DFT results

HgZn2S2Se (space group Imm2), (100) surface, 3.9 Å film
functional: HSE06@PBE
calculated VBM–CBM gap: 3.03 eV

Pd2LiBi (space group P4/mmm), (110) surface, 4.8 Å film
functional: GGA-PBEsol
calculated VBM–CBM gap: 0.00 eV

FeBr3 (space group R-3), sheet, 2 layers
functional: rev-vdW-DF2
remark: doubtful: the gap is so narrow that the bands may be crossed or inverted
calculated VBM–CBM gap: 0.03 eV

KIn2Ga2 (space group I4/mmm), (100) surface, 6.9 Å film
functional: GGA-PBE
calculated VBM–CBM gap: 0.00 eV

(001) Co2MoB4 surface (space group Immm, no. 71), thickness t = 18.5 Å
functional: GGA-PBEsol
calculated VBM–CBM gap: 0.00 eV

(110) zinc blende CdSe surface, thickness t = 8.6 Å
functional: HSE06@PBE
calculated VBM–CBM gap: 2.15 eV
measured: bulk CdSe (sphalerite, F-43m): band gap 1.7 eV (300 K, direct)

ordered AsSbSe0.5STe1.5 (space group P-1, no. 2)
functional: HSE06@PBE
calculated VBM–CBM gap: 0.58 eV

Mo3CrC2N2 (space group P-6m2, no. 187)
functional: GGA-PBE
calculated VBM–CBM gap: 0.00 eV

(110) tetragonal MoSi2 surface, thickness t = 11.3 Å
functional: LDA
calculated VBM–CBM gap: 0.00 eV

(11-20) w-AlN surface, thickness t = 9.4 Å
functional: PBE0@PBE
calculated VBM–CBM gap: 4.91 eV
measured: bulk AlN (P63mc): band gap 6.28 eV

ordered W0.5Mo0.5Te2 (space group Pmma, no. 51)
functional: GGA-PBEsol
calculated VBM–CBM gap: 0.73 eV

(010) ordered Ga0.75Al0.25N surface (space group Cm, no. 8), thickness t = 6.4 Å
functional: HSE06@PBE
calculated VBM–CBM gap: 3.19 eV
measured: Ga0.75Al0.25N (alloy): optical gap 4.2 eV (film, nanostructure, 10 K, approximate absorption edge, waveguide layer in GaN quantum dot heterostructure, photoluminescence excitation)

Sc4AlN5 (space group Immm), (010) surface, 8.9 Å film
functional: HSE03
calculated VBM–CBM gap: 1.24 eV

(100) BeLiAs surface (space group P4/nmm, no. 129), thickness t = 11.3 Å
functional: HSE06@PBE
calculated VBM–CBM gap: 1.84 eV

(11-20) Mg2AsCl surface (space group R3m, no. 160), thickness t = 4.4 Å
functional: HSE
calculated VBM–CBM gap: 2.38 eV

(001) rock salt MgO surface, thickness t = 17.0 Å
functional: SCAN
calculated VBM–CBM gap: 4.22 eV
measured: bulk MgO (Fm-3m): band gap 7.83 eV

(11-20) AlGaNP surface (space group R3m, no. 160), thickness t = 3.5 Å
functional: GGA-PBE
calculated VBM–CBM gap: 2.40 eV

Ga4In2Se3S3 (space group Cm, no. 8)
functional: r2SCAN+rVV10
calculated VBM–CBM gap: 1.38 eV

HfTeS, sheet
functional: GGA-PBE
calculated VBM–CBM gap: 0.00 eV

Al3NPAs (space group P3m1, no. 156)
functional: r²SCAN
calculated VBM–CBM gap: 0.00 eV

(0001) α-Zr surface, thickness t = 7.7 Å
functional: LDA
calculated VBM–CBM gap: 0.00 eV
measured: bulk Zr (hexagonal, P63/mmc): band gap 0 eV (a metal, no gap)

ordered GeTe0.5S0.5Se, nanosheet
functional: GGA-PBE
calculated VBM–CBM gap: 0.00 eV

SbNbN2Cl2 (space group R3m, no. 160)
functional: PBE+D3(BJ)
calculated VBM–CBM gap: 0.00 eV

CuMg (space group P4mm, no. 99)
functional: r²SCAN
calculated VBM–CBM gap: 0.00 eV

MgZn4S5 (space group Imm2), (100) surface, 7.6 Å film
functional: HSE06@PBE
calculated VBM–CBM gap: 3.78 eV

MoN (space group P63/mmc, no. 194)
functional: GGA-PBE
calculated VBM–CBM gap: 0.00 eV
measured: MoN (P63mc): band gap 0 eV (a metal, no gap)

(110) CoWHf surface (space group Fmmm, no. 69), thickness t = 4.3 Å
functional: GGA-PBEsol
calculated VBM–CBM gap: 0.00 eV

(0001) α-quartz SiO2 surface (space group P3221, no. 154), thickness t = 7.3 Å
functional: PW91
calculated VBM–CBM gap: 3.81 eV
measured: bulk SiO2 (hexagonal, P3121): band gap 8.9 eV (direct)

(010) ordered Sc0.5Al0.5N surface (space group Cm, no. 8), thickness t = 15.2 Å
functional: GGA-PBE
calculated VBM–CBM gap: 2.55 eV

In2AgNaS4 (space group C2, no. 5)
functional: GGA-PBE
calculated VBM–CBM gap: 1.13 eV

β-BiAsO4
functional: HSE06@PBE
calculated VBM–CBM gap: 3.97 eV

Mg4SSe3 (space group R3m), (11-20) surface, 10.3 Å film
functional: HSE
calculated VBM–CBM gap: 3.88 eV